First-principles data

| Compound | Space group | System | Functional | Remark | Calculated band-gap energy [eV] | experiment |
|---|---|---|---|---|---|---|
| monoclinic TiIn<sub>3</sub>N<sub>4</sub> | Pm, No. 6 | - | PBEsol+DMFT | - | 0.00 | - |
| tetragonal ScTiRh | P4/nmm, No. 129 | at the lattice parameters of ScTiCu | HSE06 hybrid DFT | - | 0.00 | - |
| YNi2Zn | P63/mmc | - | HSE06 hybrid DFT | - | 0.00 | - |
| hexagonal KAs<sub>4</sub>O<sub>6</sub>Br | P6/mmm, No. 191 | at the lattice parameters of KAs<sub>4</sub>O<sub>6</sub>Cl | DD-RSH-CAM | - | 5.43 | - |
| SrCaNBr | P63mc | - | r2SCAN meta-GGA | - | 2.62 | - |
| orthorhombic MnFe<sub>5</sub>Al<sub>3</sub> | Fmm2, No. 42 | - | PBEsol+SOC | doubtful | 0.00 | - |
| CuHfSn | P63mc | on the lattice of CuTiSn | HSE06 hybrid DFT | - | 0.00 | - |
| trigonal HfSn<sub>4</sub>S<sub>3</sub>Se<sub>7</sub> | P3m1, No. 156 | - | HSEsol | - | 0.83 | - |
| ScTiCu2 | Pmma | - | r2SCAN meta-GGA | - | 0.00 | - |
| orthorhombic Mo<sub>3</sub>Al<sub>5</sub> | Cmmm, No. 65 | - | GGA-PBEsol | - | 0.00 | - |
| Cs3H2F | Immm | -0.75% biaxial strain in the (001) plane | HSE06 hybrid DFT | - | 3.73 | - |
| monoclinic KAgSbCl<sub>6</sub> | C2, No. 5 | at the lattice parameters of KAgBiCl<sub>6</sub> | HSE06 hybrid DFT | - | 0.00 | - |
| tetragonal zircon bismuth vanadate | I4<sub>1</sub>/amd, No. 141 | - | SG4 | - | 2.53 | - |
| tetragonal LaYRu<sub>2</sub>Si<sub>2</sub> | P4mm, No. 99 | - | BEEF-vdW | - | 0.00 | - |
| PtCuAl2 | Cm | - | optB86b-vdW | - | 0.00 | - |
| trigonal MgCd<sub>7</sub>SSe<sub>7</sub> | P3m1, No. 156 | -0.5% biaxial strain parallel to (0001) | DD-PBE0 | - | 1.79 | - |
| tetragonal Cu<sub>2</sub>NiSn | P4/mmm, No. 123 | - | HSE06 hybrid DFT | - | 0.00 | - |
| tetragonal Au<sub>3</sub>SbSe<sub>4</sub> | I-42m, No. 121 | - | GGA-PBEsol | - | 0.00 | - |
| cubic Cu<sub>3</sub>AsS<sub>4</sub> | P-43m, No. 215 | - | r²SCAN-L | - | 0.00 | Cu3AsS4 (Pmn21): band gap = 1.24 eV |
| tetragonal CsSrAs | P4/nmm, No. 129 | - | GGA-PBEsol | - | 1.02 | - |
| orthorhombic cadmium stannate | - | +2.4% biaxial strain parallel to (100) | HSE06 hybrid DFT | - | 1.98 | - |
| monoclinic Ta<sub>4</sub>NbW | C2/m, No. 12 | -1.6% biaxial strain parallel to (010) | GGA-PBEsol | - | 0.00 | - |
| monoclinic BiSb<sub>3</sub>O<sub>8</sub> | C2, No. 5 | - | HSE06 hybrid DFT | - | 3.77 | - |
| cubic ZrRhPdAl | F-43m, No. 216 | - | HSE06 hybrid DFT | - | 0.00 | - |